{"compound": "Sc3In2AlN6", "space_group": "No. 10", "method": "DFT (PBEsol)", "energy of formation [eV per atom]": -1.13}
{"compound": "V3Mo5", "space_group": "No. 229", "method": "PET-OMAD-S (machine-learned potential)", "volume [Å³ per atom]": 14.4}
{"compound": "La2PtPdP2", "space_group": "No. 187", "system": "under biaxial strain of +1% in the (0001) plane", "method": "DFT (r2SCAN)", "remark": "without LO-TO splitting", "top optical phonon [cm⁻¹]": 258}
{"compound": "Ti4C5", "space_group": "No. 87", "method": "AM05", "remark": "doubtful: it includes the strain energy of another functional's geometry", "energy of formation [eV per atom]": 0.01}
{"compound": "CaHfF6", "space_group": "No. 225", "method": "DFT (PBEsol)", "static permittivity": 5.3}
{"compound": "LiVO2", "space_group": "No. 194", "method": "hybrid DFT (HSE06)", "calculated band gap [eV]": 1.56}
{"compound": "Zr3Ni2Ga", "space_group": "No. 123", "method": "PBEsol+DMFT", "largest lasting moment of a d shell in the paramagnet [μB]": 0.092, "largest instantaneous moment of a d shell [μB]": 1.039, "mass enhancement of the quasiparticles": 1.125}
{"compound": "Be3ZnTe4", "space_group": "No. 215", "method": "PET-OMAD-S+D3(BJ) (machine-learned potential)", "energy of formation [eV per atom]": -0.29}
{"compound": "PbGe2STe2", "space_group": "No. 8", "method": "DFT (PBEsol)", "lattice constant a [Å]": 7.208, "lattice constant b [Å]": 4.161, "lattice constant c [Å]": 10.45, "density [g/cm³]": 6.779, "mean distance to the nearest neighbour [Å]": 2.829, "mean distance from Pb to its 3 nearest neighbours [Å]": 2.818}
{"compound": "LaYTa2O8", "space_group": "No. 3", "system": "+2.4% (001) biaxial strain, out-of-plane dimension fixed", "method": "DFT (PBEsol)", "lowest optical phonon at the zone centre (negative if imaginary) [cm⁻¹]": 65.69, "mean electronic relative permittivity": 4.670, "long-wavelength refractive index (mean over directions)": 2.161}
{"compound": "MnHgS2", "space_group": "Pmc21", "method": "HSE03", "remark": "not the ground state", "net moment [μB per atom]": 1.25}
{"compound": "CsRbCd2P2", "space_group": "No. 99", "method": "DFT (PBEsol)", "remark": "doubtful", "mean electronic relative permittivity": 8.970, "long-wavelength refractive index (mean over directions)": 2.995}
{"compound": "orthorhombic platinum monosilicide", "system": "-1% axial strain in the [001] direction", "method": "mBEEF", "density of states within about 0.2 eV of the Fermi level [states/eV per atom]": 0.212, "energy relative to the unstrained cell [meV/atom]": 1.013, "uniaxial stress, positive in tension [GPa]": -2.243}
{"compound": "NaGa4", "space_group": "No. 139", "method": "DFT (r2SCAN)", "remark": "doubtful: two programs disagree under PBEsol", "lattice constant c [Å]": 11.14, "experiment": "a = 4.226, c = 11.263 Å"}
{"compound": "Ba2Cu3S5", "space_group": "No. 65", "method": "DFT (PBEsol)", "bulk modulus [GPa]": 54}
{"compound": "Y2NBr3", "space_group": "No. 12", "method": "r2SCAN+D3(BJ)-ATM", "hole mass (harmonic mean over directions) [m_e]": 2.908}
{"compound": "Ta2TiCo9", "space_group": "P-3m1", "system": "-1.5% biaxial strain in the (0001) plane", "method": "EAM (force field)", "remark": "without LO-TO splitting", "top optical phonon [cm⁻¹]": 363}
{"compound": "silver monobromide (AgBr)", "space_group": "No. 136", "method": "DFT (PBEsol)", "volume [Å³ per atom]": 30.4, "experiment": "AgBr (Fm-3m): volume 24.04 Å³/atom (diffraction)"}
{"compound": "SnAs3", "space_group": "Pmm2", "method": "DFT (LDA)", "energy of formation [eV per atom]": 0.02}
{"compound": "BiSbTe5", "space_group": "Cm", "method": "optB88-vdW", "calculated smallest direct gap [eV]": 0.352}
{"compound": "VW2NbSi8", "space_group": "No. 123", "method": "DFT (r2SCAN)", "volume [Å³ per atom]": 13.5}
{"compound": "Ru3RhSn8", "space_group": "P422", "system": "+2% biaxial strain in the (100) plane", "method": "rev-vdW-DF2", "calculated band gap [eV]": 0.00}
{"compound": "Mn2CoAl3", "space_group": "No. 123", "method": "DFT (PBEsol)", "transverse speed of sound in a polycrystal [km/s]": 4.131, "elastic Debye temperature [K]": 591.6}
{"compound": "VCu3", "space_group": "Pm-3m", "method": "DFT (r2SCAN)", "energy of formation [eV per atom]": 0.17}